| compound | space group | case | observed | method | remark | result |
|---|---|---|---|---|---|---|
| orthorhombic perovskite strontium hafnate | Pnma | phosphorus substituting for oxygen (PO) (site 1 of 2), 1 out of 24 | SrHfO3 (Pnma): band gap = 6.1 eV (film, spectroscopic ellipsometry) | HSE06 | - | calculated maximum bandgap in the neighbourhood of the Fermi energy 2.300 eV; calculated E_gap (HOMO-LUMO) 1.577 eV; total spin moment per cell 1 Bohr magnetons; maximum local spin moment 0.487 Bohr magnetons |
| CsFeCl4 (cesium tetrachloroferrate(III)) | Pnma | neutral native chlorine interstitial (Cl_i), 24-atom supercell | - | HSE06 | - | calculated maximum bandgap in the neighbourhood of the Fermi energy 1.531 eV; calculated E_gap (HOMO-LUMO) 1.531 eV; total spin moment per cell 19 Bohr magnetons; maximum local spin moment 3.896 Bohr magnetons |
| WMoS2Se2 | Pmn21 | Ga substituting for W, 1 in 4 | WMoS2Se2 (alloy, P63/mmc): optical gap = 1.74 eV (nanostructure, UV-Vis absorbance) | HSE06 | - | calculated maximum bandgap in the neighbourhood of the Fermi energy 0.306 eV; calculated E_gap (HOMO-LUMO) 0.000 eV |
| LuSBr | Pmmn | neutral missing sulfur atom (VS), 24-atom supercell | - | HSEsol | - | calculated maximum bandgap in the neighbourhood of the Fermi energy 2.507 eV; calculated E_gap (HOMO-LUMO) 1.195 eV |
| Cu2InAlS2Se2 | P1 | lead substituting for indium (PbIn), 1 out of 4 | - | vdW-DF-C09 | - | calculated maximum bandgap in the neighbourhood of the Fermi energy 0.594 eV; calculated E_gap (HOMO-LUMO) 0.000 eV |
| MgCd2Zn5O8 | Pm | neutral missing zinc atom (VZn) (site 2 of 5), 32-atom supercell | - | r²SCAN | - | calculated maximum bandgap in the neighbourhood of the Fermi energy 0.972 eV; calculated E_gap (HOMO-LUMO) 0.000 eV |
| Si2N2O | Cmc21 | Ru substituting for Si, 12.5% Ru | - | sX-LDA | - | calculated maximum bandgap in the neighbourhood of the Fermi energy 2.647 eV; calculated E_gap (HOMO-LUMO) 2.647 eV |
| TlCu2TaS4 | Pm | niobium substituting for tantalum (NbTa), 1 out of 4 | - | LC-ωPBE | - | calculated maximum bandgap in the neighbourhood of the Fermi energy 7.421 eV; calculated E_gap (HOMO-LUMO) 7.421 eV |
| Ga3Al5PAs7 | Pm | neutral Ga interstitial, 32-atom cell | - | HSE06 | - | calculated maximum bandgap in the neighbourhood of the Fermi energy 1.287 eV; calculated E_gap (HOMO-LUMO) 0.000 eV |
| KCdCO3F | P-6c2 | - | KCdCO3F (P-6m2): optical gap = 5.11 eV (powder, diffuse reflectance) | HSE06 | - | calculated maximum bandgap in the neighbourhood of the Fermi energy 4.923 eV; calculated E_gap (HOMO-LUMO) 4.923 eV |
| Co3Se4O10Cl2 | C2/m | In substituting for Co (site 1 of 2), 1 in 6 | - | HSE06 | - | calculated maximum bandgap in the neighbourhood of the Fermi energy 3.339 eV; calculated E_gap (HOMO-LUMO) 0.000 eV; total spin moment per cell 14 Bohr magnetons; maximum local spin moment 2.713 Bohr magnetons |
| CdZn5S5Se | Cm | - | - | AM05 | - | calculated maximum bandgap in the neighbourhood of the Fermi energy 1.378 eV; calculated E_gap (HOMO-LUMO) 1.378 eV |
| CdSnZnO3 | P2_1/m | neutral antisite cadmium on the tin sublattice (CdSn), 24-atom supercell | - | HISS | - | calculated maximum bandgap in the neighbourhood of the Fermi energy 2.129 eV; calculated E_gap (HOMO-LUMO) 2.129 eV |
| rock-salt aluminum nitride | - | boron substituting for aluminum (BAl), 1 out of 16 | undoped AlN (2H, P63mc): band gap = 6.2 eV (direct) | HSE06 | - | calculated maximum bandgap in the neighbourhood of the Fermi energy 4.459 eV; calculated E_gap (HOMO-LUMO) 4.459 eV |
| β-indium monoselenide | - | gold substituting for indium (AuIn), 1 out of 16 | undoped InSe (P63/mmc): band gap = 1.28 eV | r2SCANh | - | calculated maximum bandgap in the neighbourhood of the Fermi energy 0.557 eV; calculated E_gap (HOMO-LUMO) 0.438 eV |
| β-germanium nitride | - | silver substituting for germanium (AgGe), with 5.56% silver | - | DD-RSH-CAM | doubtful | calculated maximum bandgap in the neighbourhood of the Fermi energy 1.722 eV |
| Hf2Ti2SnS10 | - | tellurium substituting for sulfur (TeS) (next to 1 Sn and 2 Ti) in a sheet, 1 out of 30 | - | HISS | - | calculated maximum bandgap in the neighbourhood of the Fermi energy 1.663 eV; calculated E_gap (HOMO-LUMO) 1.663 eV |
| LiNbO3-type zinc metatitanate | - | nickel substituting for titanium (NiTi), 1 out of 8 | undoped ZnTiO3 (R-3): band gap = 3.06 eV | PBEsol | doubtful | calculated maximum bandgap in the neighbourhood of the Fermi energy 1.446 eV |
| K2WO3S | P-1 | Sb substituting for S, 1 in 4 | - | rev-vdW-DF2 | - | calculated maximum bandgap in the neighbourhood of the Fermi energy 1.640 eV; calculated E_gap (HOMO-LUMO) 0.414 eV |
| Al2TeSe4 | I4/m | - | - | LDA | - | calculated maximum bandgap in the neighbourhood of the Fermi energy 1.337 eV; calculated E_gap (HOMO-LUMO) 1.337 eV |
| In3Al2P2As3 | Imm2 | - | - | HSE06 | - | calculated maximum bandgap in the neighbourhood of the Fermi energy 1.456 eV; calculated E_gap (HOMO-LUMO) 1.456 eV |
| Cu2CdSnTe4 | I-42m | Mn substituting for Cu, 25% Mn | - | HLE17 | doubtful: the moment doesn't fit the electron count, so bands are partly filled on this k-mesh | calculated maximum bandgap in the neighbourhood of the Fermi energy 0.470 eV; calculated E_gap (HOMO-LUMO) 0.000 eV |
| Li3IrO4 | P-1 | neutral antisite iridium on the lithium sublattice (IrLi) (site 2 of 2), 32-atom supercell | - | AM05 | - | calculated maximum bandgap in the neighbourhood of the Fermi energy 0.898 eV; calculated E_gap (HOMO-LUMO) 0.000 eV |
| PbCd2Hg2Se5 | P1 | neutral missing cadmium atom (VCd) (site 1 of 2), 30-atom supercell | - | B3PW91 | - | calculated maximum bandgap in the neighbourhood of the Fermi energy 1.102 eV |
| wolframite indium tantalate | P2/c | platinum substituting for indium (PtIn), with 25% platinum | - | HSE06 | - | calculated maximum bandgap in the neighbourhood of the Fermi energy 1.521 eV; calculated E_gap (HOMO-LUMO) 1.521 eV; total spin moment per cell 1 Bohr magnetons; maximum local spin moment 0.597 Bohr magnetons |
| Cu2B2SSe3 | C2 | silver substituting for copper (AgCu), 1 out of 8 | - | HSE06 | - | calculated maximum bandgap in the neighbourhood of the Fermi energy 2.372 eV; calculated E_gap (HOMO-LUMO) 2.372 eV |
| wolframite-type scandium tantalate | P2/c | platinum substituting for scandium (PtSc), 1 out of 4 | - | r²SCAN | doubtful | calculated maximum bandgap in the neighbourhood of the Fermi energy 1.141 eV |
| HfTi3O8 | Immm | sulfur substituting for oxygen (SO) (site 2 of 3), 1 out of 32 | - | CAM-B3LYP | - | calculated maximum bandgap in the neighbourhood of the Fermi energy 5.510 eV; calculated E_gap (HOMO-LUMO) 5.510 eV |
| Sn2TiO4 | P42/mbc | Zr substituting for Sn, 1 in 8 | Sn2TiO4 (P42/mbc): optical gap = 1.5 eV (roughly, the onset of the photovoltage, at an unstated temperature, by surface photovoltage spectroscopy, on a powder) | r2SCAN+D3(BJ) | - | calculated maximum bandgap in the neighbourhood of the Fermi energy 0.746 eV; calculated E_gap (HOMO-LUMO) 0.255 eV |
| CdGa4P4S | Cm | Ti substituting for Ga (site 2 of 4), 1 in 12 | - | HSE06 | doubtful | calculated maximum bandgap in the neighbourhood of the Fermi energy 1.492 eV |
| Tl3SCl | C2/m | indium substituting for thallium (InTl) (next to 3 S), 1 out of 18 | - | HSE06 | - | calculated maximum bandgap in the neighbourhood of the Fermi energy 0.384 eV; calculated E_gap (HOMO-LUMO) 0.384 eV |
| CaBi2O6 | P-31m | neutral missing oxygen atom (VO), 27-atom supercell | - | GW (G₀W₀@r2SCAN) | - | calculated maximum bandgap in the neighbourhood of the Fermi energy 2.378 eV; calculated E_gap (HOMO-LUMO) 2.378 eV |